Simulation summary

Formula  Symmetry  Case  Theory  Remark  Atomic volume [Å3/atom]  measured
HfO2  Pca21  -2.4% biaxial strain in the (001) plane  PET-OMAD-S (machine-learned potential)  -  11  unstrained HfO2 (P21/c): volume = 11.53 Å³/atom (diffraction)
ScGa2AlO6  R3, #146  -  DFT-PBE  -  10  -
α-LiAlO2  R-3m, #166  +1.6% uniaxial strain parallel to [1-100]  CHGNet 0.3.0+D3(BJ) (machine-learned potential)  -  8  unstrained LiAlO2 (P41212): volume = 10.43 Å³/atom (345 K, diffraction)
CoV2Se4  C2/m  -1% uniaxial strain along [100]  DFT-r2SCAN  -  17  -
Hg5S3Se2  I-4m2  -  DFT-PBEsol  -  27  -
ZrTi2FeNi2  P21/m, #11  -  PET-OMAD-S (machine-learned potential)  -  14  -
bcc Ta  -  +1.5% equibiaxial strain in (110)  DFT-r2SCAN  -  18  unstrained Ta (Im-3m): volume = 18.06 Å³/atom (diffraction)
Ba2ZrSnO6  Fm-3m, #225  -  PET-OMAD-S (machine-learned potential)  -  14  -
GaAl2P3  P3m1  -  r²SCAN+D3(BJ)-ATM  -  20  -
In3GaO6  R3  -  DFT-PBE  -  12  -
ZrSi2O6  C222, #21  -  rigid-ion Morse (force field)  -  18  -
Mo6PtAl  Pm-3, #200  +1.5% uniaxial strain parallel to [111]  DFT-PBEsol  -  15  -
CoAg4  P-1, #2  -  DFT-PBEsol  -  16  -
NaVO2  C2/m, #12  -  r²SCAN+rVV10  -  10  -
Sc2In3Al2N7  R3m, #160  +1.5% uniaxial strain parallel to [0001]  DFT-r2SCAN  -  11  -
BAlN2  Cm, #8  -  PET-OMat-S+D3(BJ) (machine-learned potential)  -  8  -
TaTi3Se8  P-3m1, #164  +3.6% equibiaxial strain in (0001)  GFN1-xTB (tight binding)  doubtful: it relaxed to a cell whose proportions differ from the given one's by over 8%  20  -
TaNbCo4  F-43m, #216  -  DFT-PBEsol  -  12  -
TaNb2CP2  Cm, #8  -  DFT-PBE  -  15  -
half-Heusler LiInGe  -  -  PET-OMAD-S (machine-learned potential)  -  21  -
InAuSb2  C2/m, #12  -  AM05  -  24  -
Zn2LaTaN4  I-4m2  -  DFT-PBEsol  -  13  -
GeBi2Te4  R-3m  -  DFT (LDA)  -  31  volume = 29.61 Å³/atom (diffraction)
Ni3GaBi  P-6m2, #187  -  DFT-PBE  -  16  -